First-principles data

Q: What does r²SCAN give for BaB2O3F2 in #157 (gap: HSE06, wavelength: 589, thickness: 500)?
A: The calculated E_P at the smallest direct gap is 0.06 eV.

Q: What does r2SCAN+rVV10 give for AuS2Br in #12?
A: The V/N is 23.1 Å^3/atom.

Task: estimate the r2SCAN+rVV10 result for the Li-Y-Bi compound Li3YBi2 in #164.
Answer: magnetic moment 0.00 μB/atom

Q: What does HSE06+D3 give for CNBr in #59?
A: The magnetic moment is 0.00 μB/atom.

Task: estimate the r²SCAN result for the lithium niobium nitride LiNbN2 in #156.
Answer: V/N 11.2 Å^3/atom

Task: estimate the GGA-PBE result for Cr5S7Cl in #160.
Answer: magnetic moment 0.00 μB/atom

Task: estimate the PBE0 result for shortite Na2Ca2(CO3)3.
Answer: magnetic moment 0.00 μB/atom

Task: estimate the r2SCAN+rVV10 result for the calcium tin bromide CaSnBr4 in #12.
Answer: heat of formation -1.54 eV atom⁻¹

Q: What does r²SCAN give for Zr5NiSb3 in P63/mcm?
A: The theoretical density is 7.86 g cm⁻³, the E_compound − E_competing phases is -38 meV per atom, the cohesive energy E_c is 5.32 eV atom⁻¹ and the electronic density of states at the Fermi level N(E_F) is 0.68 per eV per atom.

Q: What does r²SCAN give for the Eu-Pd-Zn compound EuPdZn in #62?
A: The magnetic moment is 2.37 μB/atom.

Q: What does r²SCAN give for the zinc rhodium fluoride ZnRhF7 in #74 (remark: the magnetic order is undecided)?
A: The maximum local magnetic moment is 0.96 μ_B, the saturation magnetization is 0.00 T and the energy change from FM to the most stable non-FM ordering is -1 meV per magnetic atom.

Task: estimate the r2SCAN+U result for the nickel thorium oxide NiThO3 in #221.
Answer: heat of formation -2.63 eV atom⁻¹

Task: estimate the DD-r2SCANH result for the lithium titanium oxide Li2Ti2O5 in #10.
Answer: calculated energy band gap 5.04 eV

Task: estimate the r²SCAN result for the Sc-Mn compound ScMn2 in #40.
Answer: bulk elastic modulus 65 GPa

Q: What does r2SCAN+rVV10 give for the sodium strontium arsenide NaSrAs in #189?
A: The heat of formation is -1.07 eV atom⁻¹.

Q: What does r2SCAN+rVV10 give for PON in #46?
A: The magnetic moment is 0.00 μB/atom.

Q: What does HSE give for the gallium niobium oxide GaNbO4 in #12?
A: The calculated minimum direct band gap is 5.41 eV.

Task: estimate the HSE result for Rb2TlLuF6 in P21.
Answer: calculated minimum direct band gap 5.87 eV, theoretical density 5.35 g cm⁻³ and E_compound − E_competing phases 29 meV per atom

Q: What does HSE give for RhTeCl in #194?
A: The calculated minimum direct band gap is 2.24 eV.
Experimentally, RhTeCl (Cm) has a band gap of 0.7 eV (295 K, transmission EELS onset).

Task: estimate the GGA-PBEsol result for Mn2CrGa in Fm-3m.
Answer: maximum local magnetic moment 0.91 μ_B, saturation magnetization 0.26 T and spin polarization ratio at the Fermi energy (absolute value) 77 %

Task: estimate the PBEsol+DMFT at 600 K with a fixed double counting result for YNi3 in R-3m (double counting: fixed, kelvin: 600).
Answer: relative DMFT spectral weight of the magnetic ions at the poorer gap edge (taken as 0 for no gap or a gap set by a wide band) 0.0 %

Q: What does r²SCAN give for Na5Co2S4Br in I4mm?
A: The calculated energy band gap is 1.61 eV.

Task: estimate the r²SCAN result for tetragonal CsReO4 in #88.
Answer: theoretical density 4.95 g cm⁻³, E_compound − E_competing phases -200 meV per atom and cohesive energy E_c 5.32 eV atom⁻¹
In experiments on CsReO4 (orthorhombic H0_4, Pnma), the density is 4.99 g/cm³.

Task: estimate the GGA-PBE result for the La-Zn compound La5Zn14 in #65.
Answer: theoretical density 6.44 g cm⁻³, E_compound − E_competing phases 23 meV per atom, cohesive energy E_c 2.26 eV atom⁻¹ and electronic density of states at the Fermi level N(E_F) 1.05 per eV per atom

Q: What does G0W0 with the Bethe-Salpeter equation (from r2SCAN) give for the cesium thallium chloride CsTlCl2 in #225 (remark: estimated for the indirect exciton, with the direct one at 5.78 eV)?
A: The calculated optical bandgap at the G0W0/BSE level is 5.45 eV.

Q: What does r2SCAN+rVV10 give for the cesium mercury thallium arsenide CsHg2TlAs2 in #164?
A: The shear modulus G is 18 GPa and the modulus of elasticity in tension is 45 GPa.

Q: What does GW (G₀W₀@r2SCAN) give for the lithium gold sulfide LiAuS in #67 (start: r²SCAN)?
A: The calculated energy band gap is 2.47 eV.

Task: estimate the r2SCAN+rVV10 result for Sr3Fe2O5Br2 in #139.
Answer: maximum local magnetic moment 3.58 μ_B, saturation magnetization 0.00 T and energy change from FM to the most stable non-FM ordering -376 meV per magnetic atom
When it is measured, the ordered moment is 4.07 μB (for Fe, 2 K, neutron powder diffraction).

Task: estimate the r²SCAN result for Na2BeGeO4 in #7 (spin polarisation off).
Answer: heat of formation -2.20 eV atom⁻¹

Task: estimate the r2SCAN+rVV10 result for the sodium beryllium aluminum telluride NaBe2AlTe4 in #7.
Answer: magnetic moment 0.00 μB/atom

Task: estimate the r²SCAN result for the manganese iron hydride Mn2FeH6 in #225.
Answer: magnetic moment 0.00 μB/atom

Q: What does r²SCAN give for the yttrium selenide Y2Se3 in #70?
A: The shear modulus G is 28 GPa and the modulus of elasticity in tension is 70 GPa.